Calculations on B2 TiCo [Pm-3m] with DFT-PBE yield an isotropic shear modulus of 68.3 GPa, a Young's modulus (isotropic average) of 180 GPa, an aggregate Poisson's ratio of 0.321, an elastic stiffness coefficient c11 of 259 GPa, an elastic stiffness coefficient c12 of 122 GPa and an elastic stiffness coefficient c13 of 122 GPa. In the lab, TiCo (Pm-3m) shows a shear modulus of 54 GPa, a Young's modulus of 143 GPa, a C11 of 203 GPa (rectangular parallelepiped resonance) and a C12 of 129 GPa (rectangular parallelepiped resonance). With DFT-PBEsol, we obtain for α-Sn [Fd-3m] an isotropic shear modulus of 22.3 GPa, a Young's modulus (isotropic average) of 56.7 GPa, an aggregate Poisson's ratio of 0.273, an elastic stiffness coefficient c11 of 62.4 GPa, an elastic stiffness coefficient c12 of 31.3 GPa and an elastic stiffness coefficient c13 of 31.3 GPa. Measurements on it find a C11 of 69 GPa (gray tin, 300 K) and a C12 of 29.3 GPa (semiconducting form). Measurements on Sn (I41/amd) find a shear modulus of 18.4 GPa (cast) and a Young's modulus of 53.94 GPa (polycrystal, 298 K). Measurements on Sn (tetragonal, I41/amd) find a Poisson's ratio of 0.33 (298 K). Calculations on CrOCl [Pmmn] with DFT-PBEsol yield an isotropic shear modulus of 17.9 GPa, a Young's modulus (isotropic average) of 43.7 GPa, an aggregate Poisson's ratio of 0.219, an elastic stiffness coefficient c11 of 130 GPa, an elastic stiffness coefficient c12 of 20.5 GPa and an elastic stiffness coefficient c13 of 2.1 GPa. With r2SCAN+D3, we obtain for Al2Co3Si3O12 [Ia-3d] (remark: D3 may have made this false) an isotropic shear modulus of 97.5 GPa, a Young's modulus (isotropic average) of 250 GPa, an aggregate Poisson's ratio of 0.283, an elastic stiffness coefficient c11 of 327 GPa, an elastic stiffness coefficient c12 of 125 GPa and an elastic stiffness coefficient c13 of 125 GPa. With AM05, we obtain for CuH [P63mc] an isotropic shear modulus of 34.6 GPa, a Young's modulus (isotropic average) of 95.0 GPa, an aggregate Poisson's ratio of 0.374, an elastic stiffness coefficient c11 of 169 GPa, an elastic stiffness coefficient c12 of 103 GPa and an elastic stiffness coefficient c13 of 104 GPa. With B3LYP, we obtain for rock-salt LiBr [Fm-3m] an isotropic shear modulus of 13.7 GPa, a Young's modulus (isotropic average) of 34.5 GPa, an aggregate Poisson's ratio of 0.263, an elastic stiffness coefficient c11 of 34.8 GPa, an elastic stiffness coefficient c12 of 19.0 GPa and an elastic stiffness coefficient c13 of 19.0 GPa. Experiment gives it a shear modulus of 15.06 GPa (rock salt, 295 K, Hill average of single-crystal elastic constants, ultrasonic pulse), a Young's modulus of 37.67 GPa (NaCl structure, polycrystal, 298 K, Voigt-Reuss-Hill average of single-crystal constants, from single-crystal elastic constants), a Poisson's ratio of 0.255 (NaCl structure, polycrystal, 298 K, Voigt-Reuss-Hill average of single-crystal constants, from single-crystal elastic constants), a C11 of 39.4 GPa (rocksalt) and a C12 of 18.8 GPa (single crystal, 298 K). With r2SCAN+rVV10, we obtain for SnNiHf half-Heusler an isotropic shear modulus of 88.7 GPa, a Young's modulus (isotropic average) of 220 GPa, an aggregate Poisson's ratio of 0.242, an elastic stiffness coefficient c11 of 273 GPa, an elastic stiffness coefficient c12 of 77.1 GPa and an elastic stiffness coefficient c13 of 77.1 GPa. Experimentally, SnNiHf (F-43m) has a shear modulus of 65.9 GPa (half-Heusler, isotropic polycrystal, printed as c44, RUS), a Young's modulus of 161.1 GPa (half-Heusler, polycrystal, hot-pressed, RUS) and a Poisson's ratio of 0.223 (half-Heusler, polycrystal, hot-pressed). Calculations on In2SrAs2 [P63/mmc] with AM05 yield an isotropic shear modulus of 30.3 GPa, a Young's modulus (isotropic average) of 74.8 GPa, an aggregate Poisson's ratio of 0.232, an elastic stiffness coefficient c11 of 88.4 GPa, an elastic stiffness coefficient c12 of 24.3 GPa and an elastic stiffness coefficient c13 of 26.6 GPa. With r2SCAN0, we obtain for AlV2C MAX phase [P63/mmc] an isotropic shear modulus of 142 GPa, a Young's modulus (isotropic average) of 347 GPa, an aggregate Poisson's ratio of 0.222, an elastic stiffness coefficient c11 of 382 GPa, an elastic stiffness coefficient c12 of 100 GPa and an elastic stiffness coefficient c13 of 138 GPa. As measured, it has a shear modulus of 116 GPa (polycrystal, ultrasonic speeds of sound), a Young's modulus of 235 GPa and a Poisson's ratio of 0.2 (211 MAX phase). With HSE06+D3, we obtain for MgCu2-type Al2Ca an isotropic shear modulus of 51.1 GPa, a Young's modulus (isotropic average) of 122 GPa, an aggregate Poisson's ratio of 0.189, an elastic stiffness coefficient c11 of 135 GPa, an elastic stiffness coefficient c12 of 30.2 GPa and an elastic stiffness coefficient c13 of 30.2 GPa. As measured, it has a Young's modulus of 85.5 GPa (nanoindentation) and a C11 of 97 GPa. With vdW-DF2, we obtain for Tb3Fe5O12 [Ia-3d] an isotropic shear modulus of 64.6 GPa, a Young's modulus (isotropic average) of 168 GPa, an aggregate Poisson's ratio of 0.299, an elastic stiffness coefficient c11 of 225 GPa, an elastic stiffness coefficient c12 of 96.5 GPa and an elastic stiffness coefficient c13 of 96.5 GPa. Calculations on Mg10Si3O18H4 [Pnn2] with DFT (LDA) yield an isotropic shear modulus of 99.7 GPa, a Young's modulus (isotropic average) of 247 GPa, an aggregate Poisson's ratio of 0.239, an elastic stiffness coefficient c11 of 290 GPa, an elastic stiffness coefficient c12 of 77.5 GPa and an elastic stiffness coefficient c13 of 99.6 GPa. As measured, Mg10Si3O18H4 (superhydrous B, Pnnm) has a shear modulus of 96.99 GPa (Hill average of single-crystal elastic constants) and a Poisson's ratio of 0.24 (Hill average of single-crystal elastic constants). With PBE0, we obtain for CoBr2 [P-3m1] an isotropic shear modulus of 6.01 GPa, a Young's modulus (isotropic average) of 15.0 GPa, an aggregate Poisson's ratio of 0.249, an elastic stiffness coefficient c11 of 58.7 GPa, an elastic stiffness coefficient c12 of 18.6 GPa and an elastic stiffness coefficient c13 of 0.7 GPa. With r2SCAN+D4, we obtain for Ca2N [R-3m] an isotropic shear modulus of 16.1 GPa, a Young's modulus (isotropic average) of 42.3 GPa, an aggregate Poisson's ratio of 0.310, an elastic stiffness coefficient c11 of 108 GPa, an elastic stiffness coefficient c12 of 29.6 GPa and an elastic stiffness coefficient c13 of 5.6 GPa. Calculations on cubic VN with revTPSS yield an isotropic shear modulus of 153 GPa, a Young's modulus (isotropic average) of 391 GPa, an aggregate Poisson's ratio of 0.278, an elastic stiffness coefficient c11 of 588 GPa, an elastic stiffness coefficient c12 of 146 GPa and an elastic stiffness coefficient c13 of 146 GPa. Experimentally, it has a shear modulus of 142 GPa (NaCl type) and a Young's modulus of 357 GPa (NaCl type). Experimentally, VN (Fm-3m) has a Poisson's ratio of 0.256 (film, VRH average of measured elastic constants) and a C12 of 135 GPa (film, line-focus acoustic microscopy). Experimentally, VN (cubic, Fm-3m) has a C11 of 537 GPa (epitaxial single-crystal film on MgO(001), 2.6 um thick, SAW velocity directional variation). Calculations on magnesite (MgCO3) with r2SCAN0 yield an isotropic shear modulus of 75.6 GPa, a Young's modulus (isotropic average) of 188 GPa, an aggregate Poisson's ratio of 0.245, an elastic stiffness coefficient c11 of 282 GPa, an elastic stiffness coefficient c12 of 80.4 GPa and an elastic stiffness coefficient c13 of 63.3 GPa. Measurements on MgCO3 (R-3c) find a shear modulus of 68 GPa (magnesite, single crystal, 298 K, isotropic average), a Young's modulus of 169.7 GPa (magnesite), a Poisson's ratio of 0.247 (magnesite), a C11 of 259 GPa (magnesite), a C12 of 75.6 GPa (magnesite, 298 K) and a C13 of 58.8 GPa (magnesite, 298 K). Calculations on RhCeAs [Pnma] with MS2 yield an isotropic shear modulus of 45.2 GPa, a Young's modulus (isotropic average) of 121 GPa, an aggregate Poisson's ratio of 0.336, an elastic stiffness coefficient c11 of 113 GPa, an elastic stiffness coefficient c12 of 80.7 GPa and an elastic stiffness coefficient c13 of 104 GPa. With PBE+U, we obtain for MgCr2O4 [Cmcm] an isotropic shear modulus of 87.7 GPa, a Young's modulus (isotropic average) of 226 GPa, an aggregate Poisson's ratio of 0.288, an elastic stiffness coefficient c11 of 354 GPa, an elastic stiffness coefficient c12 of 93.2 GPa and an elastic stiffness coefficient c13 of 61.9 GPa. With revPBE+D3, we obtain for cubic CaRbF3 an isotropic shear modulus of 26.3 GPa, a Young's modulus (isotropic average) of 66.2 GPa, an aggregate Poisson's ratio of 0.257, an elastic stiffness coefficient c11 of 98.0 GPa, an elastic stiffness coefficient c12 of 19.3 GPa and an elastic stiffness coefficient c13 of 19.3 GPa. In the lab, it shows a shear modulus of 27.28 GPa (cubic perovskite, 298 K, Hill average of measured single-crystal elastic constants, ultrasonic pulse) and a Poisson's ratio of 0.27 (cubic perovskite, 298 K, Hill average of measured single-crystal elastic constants, ultrasonic pulse). Calculations on CuMnO2 [C2/m] with vdW-DF3-opt2 yield an isotropic shear modulus of 41.3 GPa, a Young's modulus (isotropic average) of 111 GPa, an aggregate Poisson's ratio of 0.350, an elastic stiffness coefficient c11 of 119 GPa, an elastic stiffness coefficient c12 of 63.5 GPa and an elastic stiffness coefficient c13 of 89.2 GPa. With DFT-r2SCAN, we obtain for TiN an isotropic shear modulus of 202 GPa, a Young's modulus (isotropic average) of 495 GPa, an aggregate Poisson's ratio of 0.223, an elastic stiffness coefficient c11 of 621 GPa, an elastic stiffness coefficient c12 of 136 GPa and an elastic stiffness coefficient c13 of 136 GPa. When it is measured, the shear modulus is 173 GPa (Brillouin scattering), the Young's modulus is 350 GPa, the Poisson's ratio is 0.19 (cubic), the C11 is 625 GPa (cubic) and the C12 is 171 GPa (cubic). With r2SCAN0, we obtain for Bi2ZnB2O7 [Pba2] an isotropic shear modulus of 52.7 GPa, a Young's modulus (isotropic average) of 136 GPa, an aggregate Poisson's ratio of 0.286, an elastic stiffness coefficient c11 of 180 GPa, an elastic stiffness coefficient c12 of 64.6 GPa and an elastic stiffness coefficient c13 of 74.9 GPa. With LAK, we obtain for Ti3AlC2 [P63/mmc] an isotropic shear modulus of 141 GPa, a Young's modulus (isotropic average) of 330 GPa, an aggregate Poisson's ratio of 0.174, an elastic stiffness coefficient c11 of 380 GPa, an elastic stiffness coefficient c12 of 78.7 GPa and an elastic stiffness coefficient c13 of 70.8 GPa. In the lab, it shows a shear modulus of 124 GPa (295 K, pulse-echo ultrasound), a Young's modulus of 297 GPa and a Poisson's ratio of 0.2 (295 K, pulse-echo ultrasound). Calculations on srebrodolskite (Fe2Ca2O5) with PBE0 yield an isotropic shear modulus of 62.2 GPa, a Young's modulus (isotropic average) of 162 GPa, an aggregate Poisson's ratio of 0.304, an elastic stiffness coefficient c11 of 217 GPa, an elastic stiffness coefficient c12 of 94.1 GPa and an elastic stiffness coefficient c13 of 93.1 GPa.